crystal; space group; system; method; remark; result; experiment
Zn₂Pb₂GeO₈; C2/m; -; r2SCAN; -; "density 7.269 g cm⁻³; average nearest-neighbor distance 1.961 angstrom; cell parameter a 11.19 angstrom; unit cell dimension b 3.243 angstrom; unit cell dimension c 10.56 angstrom; lattice parameter β (conventional cell) 117.2 deg"; -
La₃TiSb₅; P6₃/mcm; -1% strain applied along the [112̄0] axis; PET-OMAD-S (machine-learned potential); -; "E_strain 0.448 meV per atom; uniaxial tensile stress (negative in compression) -0.554 GPa"; -
SnCl₂F; I4/mmm; under 4 GPa pressure; HSE06; doubtful; hole effective mass (harmonic mean over directions) 0.433 m0; -
CaP₂S₄; I4/m; -; RPA@r²SCAN; -; formation energy per atom -0.3 eV/atom; -
Al₃NbW₂Ag₂; Pmm2; under 3 GPa pressure; HSE06; -; DOS within ~0.2 eV of E_F 0.320 states/eV per atom; -
Nb₃GeO₆; P6₃22; under biaxial strain of +0.8% in the (0001) plane; r2SCAN; -; calculated energy band gap 0.0 eV; -
TiWMn₄; F4̄3m; -; r²SCAN+rVV10; doubtful: it includes the strain energy of another functional's geometry; formation energy per atom 0.1 eV/atom; -
Rb₂GeClBr₅; I4mm; -; GLLB-SC; doubtful; hole effective mass (harmonic mean over directions) 1.411 m0; -
BaLaMnO₄; I4mm; -; MS-PBEl; -; total magnetic moment per atom 0.6 μB per atom; -
PtFe; R3̄m; -; r2SCAN; -; total magnetic moment per atom 1.7 μB per atom; PtFe (P4/mmm): saturation moment per atom 1.7 μB (magnetization)
CuSiSbS; R3m; -; MACE-MPA-0+D3(BJ) (machine-learned potential); -; formation energy per atom -0.2 eV/atom; -
ordered Ta₀.₅Nb₀.₅N; P3̄m1; -; AM05; -; average volume per atom 11 Å³ per atom; -